Computed values

crystal & symmetry & case & theory & remark & result & lab value \\
\hline
TiZr3N4 & Pm-3m & - & DFT-r2SCAN & - & density of states within about 0.2 eV of the Fermi level 0.387 states/eV per atom & - \\
InNaSe2 & R-3m & - & r²SCAN+D4 & - & volume 23.7 Å³/atom & volume 23.79 Å³/atom (diffraction) \\
AlB2-type magnesium diboride & P6/mmm & -1% uniaxial deformation along [11-20] & RPBE & - & density of states within about 0.2 eV of the Fermi level 0.236 states/eV per atom; mean Fermi velocity 8.281 10⁵ m/s; energy relative to the unstrained cell 1.203 meV/atom; uniaxial stress, positive in tension -4.106 GPa & - \\
La4PTe3 & Pm-3m & - & DFT-PBEsol & - & density of states within about 0.4 eV of the Fermi level 0.547 states/eV per atom; shear modulus (Hill average) 31.64 GPa; Young's modulus (Hill average) 81.90 GPa; highest zone-centre vibration of the computed cell 177.9 cm⁻¹; Poisson's ratio (Hill average) 0.294; longitudinal speed of sound in a polycrystal 4.101 km/s & - \\
delta-titanium nitride & - & - & DFT-PBEsol & - & volume 9.3 Å³/atom & volume 9.51 Å³/atom (diffraction) \\
MoWC2 & Pmm2 & 1 + 1 superlattice & DFT-PBEsol & - & calculated band gap 0.00 eV & MoWC2 (hexagonal, P-6m2): band gap 0 eV (a metal, no gap) \\
zinc blende gallium arsenide & - & (111) biaxial strain, ε = -4.5% & DFT-PBEsol & - & electron effective mass 0.04 m_e & unstrained GaAs (zincblende, F-43m): electron mass 0.065 m_e (300 K) \\
rock salt tantalum carbide & Fm-3m & at a pressure of 15 GPa & PET-OMAD-S (machine-learned potential) & without LO-TO splitting & highest zone-center phonon 611 cm-1 & - \\
GaCaSiH & P3m1 & (0001) biaxial strain, ε = +3% & MACE-MPA-0 (machine-learned potential) & - & volume 17.5 Å³/atom & unstrained GaCaSiH (P3m1): volume 17.26 Å³/atom (diffraction) \\
AgRu & R-3m & - & DFT-PBEsol & - & volume 14.8 Å³/atom & - \\
B2 CoAl & Pm-3m & - & DFT-PBE & - & volume 11.6 Å³/atom & - \\
VWN2 & P-6m2 & - & DFT-PBEsol & - & elastic Debye temperature 712.7 K & - \\